AuSnSb (Pmn2<sub>1</sub>), constrained to the NiSnSb lattice
functional: hybrid DFT (HSE06)
calculated bandgap: 0.0 eV

Cs2LiSbBr6 (Fm-3m)
functional: PBE0
volume: 35 A^3/atom

Si (P21/m)
functional: DFT (r2SCAN)
length of lattice vector a: 6.138 Å
b lattice parameter: 3.848 Å
c: 9.098 Å
ρ<sub>calc</sub>: 2.247 g/cc
mean distance to the closest neighbouring atom: 2.336 Å
∠(a, c) of the conventional cell: 105.0 °
experiment: Si (amorphous): density 2.3 g/cm³ (298 K)

La<sub>2</sub>Zr<sub>2</sub>O<sub>5</sub>S<sub>2</sub> (I4/mmm), pressure: 6 GPa
functional: hybrid DFT (HSE06)
calculated bandgap: 3.1 eV

SeOF<sub>2</sub> (Pca2<sub>1</sub>)
functional: evGW@r²SCAN
calculated bandgap: 8.0 eV

CaAgRhH6 (F-43m)
functional: DFT (r2SCAN)
remark: without LO-TO splitting
highest optical phonon frequency at Γ: 1958 cm-1

ThTlInF6 (P-6)
functional: DFT (r2SCAN)
remark: without LO-TO splitting
highest optical phonon frequency at Γ: 441 cm-1

PbGe<sub>3</sub>Si (Imm2), under uniaxial strain of +3% in the [010] direction
functional: PET-MAD-S 1.6 (machine-learned potential)
volume: 26 A^3/atom

Ca<sub>5</sub>MgS<sub>6</sub> (C2/m)
functional: hybrid DFT (HSE06)
calculated bandgap: 3.6 eV

FeNi<sub>4</sub> (Immm)
functional: hybrid DFT (HSE06)
mean density of states in a window of roughly ±0.2 eV centred on E<sub>F</sub>: 0.366 states/eV per atom
spin polarization near the Fermi level: -38.98 %
highest spin moment of any atom: 3.369 μ_B

VSe (P6<sub>3</sub>/mmc), (0001)-plane biaxial strain: -2.4%
functional: DFT (r2SCAN)
remark: not the ground state
volume: 19 A^3/atom
experiment: unstrained VSe (P63/mmc): volume 16.59 Å³/atom (diffraction)

PtHgF6 (R-3)
functional: DFT (r2SCAN)
volume: 14 A^3/atom

hexagonal-diamond Ge (P63/mmc)
functional: Tersoff (force field)
volume: 23 A^3/atom
experiment: Ge (Fd-3m): volume 22.64 Å³/atom (298 K, diffraction)

BaSrAu4Ag2Zn4 (C2/m), at 6 GPa
functional: PET-OMAD-S (machine-learned potential)
remark: without LO-TO splitting
highest optical phonon frequency at Γ: 210 cm-1

Ti<sub>2</sub>RhC (P6<sub>3</sub>/mmc)
functional: DFT (LDA)
calculated bandgap: 0.0 eV

K<sub>2</sub>Li<sub>2</sub>HfSe<sub>4</sub> (C2/m)
functional: SOGGA
remark: without LO-TO splitting
highest optical phonon frequency at Γ: 435 cm-1

luzonite (Cu<sub>3</sub>AsS<sub>4</sub>), under uniaxial strain of +2% in the [100] direction
functional: MACE-MPA-0 (machine-learned potential)
lowest q = 0 optical phonon frequency ν<sub>opt</sub> (minus sign if imaginary): 77.13 cm-1

YSH (P6<sub>3</sub>/mmc)
functional: hybrid DFT (HSE06)
volume: 15 A^3/atom

Al<sub>2</sub>NP (P3m1), (11-20)-plane biaxial strain: -0.8%
functional: DFT (PBEsol)
remark: without LO-TO splitting
highest optical phonon frequency at Γ: 654 cm-1

Zn<sub>6</sub>TeS<sub>4</sub>Se (Cm)
functional: GLLB-SC
calculated lowest direct band-gap energy E<sub>dir</sub>: 2.940 eV

GaAl<sub>3</sub>As<sub>2</sub>PSb (Pm), (001)-plane biaxial strain: -0.5%
functional: PET-OMAD-S (machine-learned potential)
E<sub>strained</sub> − E<sub>unstrained</sub>: 0.490 meV per atom
average in-plane stress (tensile positive): -0.675 GPa

MgCd<sub>2</sub>S<sub>3</sub> (I-4m2), under uniaxial strain of +1% in the [001] direction
functional: DFT (PBEsol)
lowest q = 0 optical phonon frequency ν<sub>opt</sub> (minus sign if imaginary): 49.36 cm-1
mean κ<sub>lat</sub> (T = 300 K): 9.439 W/(m·K)
phonon thermal conductivity perpendicular to the c-axis at 300 K: 10.25 W/(m·K)
lattice thermal conductivity (κ<sub>xx</sub> + κ<sub>yy</sub> + κ<sub>zz</sub>)/3 at 300 K with one isotope per element: 9.705 W/(m·K)

AuCuSc<sub>2</sub>Te<sub>4</sub> (I-42m)
functional: hybrid DFT (HSE06)
calculated lowest direct band-gap energy E<sub>dir</sub>: 1.681 eV
hole eff. mass (directional harmonic avg.): 0.962 m₀

LiMoOsIn (F-43m)
functional: DFT (r2SCAN)
ρ<sub>calc</sub>: 11.12 g/cc
mean distance to the closest neighbouring atom: 2.704 Å
length of lattice vector a: 6.246 Å
⟨d<sub>NN</sub>⟩ (In site, 8-fold coordination): 2.704 Å